Computed values

Task: estimate the PBEsol result for monoclinic Cu$_{2}$GeS$_{3}$ (Cc) ((100) biaxial strain, ε = -1%).
Answer: volume 17.7 Å³/atom

Task: estimate the MACE-MPA-0 (machine-learned potential) result for PtCo$_{6}$Ir (P$\bar{6}$m2).
Answer: volume 12.0 Å³/atom

Task: estimate the PBEsol result for AgCo$_{3}$Ir (R3m).
Answer: volume 12.6 Å³/atom

Q: What does PBEsol give for RuNi5Cu2 (P-6m2)?
A: The volume is 11.2 Å³/atom.

Task: estimate the rMS-RPBEl result for Ga$_{3}$Ra$_{2}$BaSi$_{3}$H$_{3}$ (R3).
Answer: volume 22.0 Å³/atom

Q: What does N12 give for GaIn$_{5}$Sb$_{5}$As (P3m1) ((0001) biaxial strain, ε = +0.75%)?
A: The volume is 33.0 Å³/atom.

Q: What does PBEsol give for Cr$_{3}$W$_{2}$N$_{5}$ (P$\bar{6}$m2)?
A: The volume is 8.9 Å³/atom.

Q: What does PET-MAD-S 1.6 (machine-learned potential) give for Na2TlInI4 (Imma)?
A: The volume is 37.9 Å³/atom.

Task: estimate the r2SCAN+rVV10 result for C$_{2}$H$_{8}$CdN$_{2}$O$_{4}$Te$_{2}$ (P2$_{1}$/c) (under an applied pressure of 8 GPa).
Answer: volume 10.6 Å³/atom

Q: What does HSE06+D3(BJ) give for C12H6Se6 (C2/c)?
A: The volume is 14.7 Å³/atom.
Experimentally, C12H6Se6 (C2/c) has a volume of 16.01 Å³/atom (295 K, diffraction).

Task: estimate the r2SCAN result for Si$_{7}$C (Pm) (under an applied pressure of 5 GPa).
Answer: volume 16.6 Å³/atom

Task: estimate the r2SCAN result for Cd$_{2}$SnPb$_{2}$Se$_{5}$ (I4mm).
Answer: volume 26.8 Å³/atom

Task: estimate the r2SCAN result for ordered Mo$_{0.5}$W$_{0.5}$IrCo$_{2}$ (Amm2) (remark: doubtful).
Answer: volume 12.7 Å³/atom

Q: What does r2SCAN give for CdO (P3m1)?
A: The volume is 16.5 Å³/atom.
Measurements on CdO (Fm-3m) find a volume of 12.95 Å³/atom (diffraction).

Task: estimate the SevenNet-l3i5 (machine-learned potential) result for RuY (Pm$\bar{3}$m).
Answer: volume 19.9 Å³/atom

Task: estimate the r2SCAN result for In2PSb (P-4m2) (at 3 GPa).
Answer: volume 23.2 Å³/atom

Q: What does TPSS give for NbTaHfN$_{3}$ (P3m1)?
A: The volume is 11.1 Å³/atom.

Task: estimate the MACE-MPA-0 (machine-learned potential) result for CrFe5Al4 (P4/mmm) (+0.75% uniaxial strain along [001]).
Answer: volume 11.6 Å³/atom

Q: What does PBEsol give for RhAuS$_{2}$ (P6$_{3}$/mmc)?
A: The volume is 18.7 Å³/atom.

Q: What does PBEsol give for Mo$_{3}$Cr$_{2}$Nb$_{3}$ (Immm)?
A: The volume is 15.1 Å³/atom.

Task: estimate the MACE-MPA-0 (machine-learned potential) result for Ru4CoAl5 (P4/mmm).
Answer: volume 13.2 Å³/atom

Q: What does MACE-MPA-0 (machine-learned potential) give for A15 SnNb$_{3}$ (+0.8% strain applied along the [001] axis)?
A: The volume is 19.1 Å³/atom.
Experimentally, unstrained SnNb3 (Pm-3n) has a volume of 18.49 Å³/atom (diffraction).

Q: What does HSE06 give for Sn$_{5}$Ge$_{6}$C (Pm)?
A: The volume is 25.3 Å³/atom.

Q: What does r2SCAN give for PtK$_{2}$F$_{6}$ (P$\bar{3}$m1)?
A: The volume is 14.6 Å³/atom.
Measurements on PtK2F6 (P-3m1) find a volume of 14.81 Å³/atom (diffraction).

Task: estimate the PBEsol result for YZrSbO6 (P312).
Answer: volume 13.2 Å³/atom

Task: estimate the PET-OMat-S (machine-learned potential) result for Mg$_{2}$NCl (R$\bar{3}$m).
Answer: volume 14.3 Å³/atom

Q: What does MACE-MPA-0 (machine-learned potential) give for Ir$_{3}$Ru$_{2}$NiBa$_{3}$As$_{6}$ (F222)?
A: The volume is 21.9 Å³/atom.

Q: What does PET-MAD-S 1.6 (machine-learned potential) give for Mg2TiSiN4 (Pmn21)?
A: The volume is 11.5 Å³/atom.

Q: What does r2SCAN+rVV10 give for rock-salt SrO (Fm-3m)?
A: The volume is 17.1 Å³/atom.
Measurements on SrO (Fm-3m) find a volume of 14.99 Å³/atom (diffraction).

Task: estimate the r2SCAN result for Mo$_{9}$Ta$_{3}$W$_{4}$ (Pm$\bar{3}$m) ((110) biaxial strain, ε = +1.6%).
Answer: volume 16.4 Å³/atom

Task: estimate the HSE06 result for elpasolite-type BiKCs$_{2}$Br$_{6}$.
Answer: volume 43.1 Å³/atom

Task: estimate the r2SCAN result for CoLaSi$_{2}$ (Cmcm).
Answer: volume 17.9 Å³/atom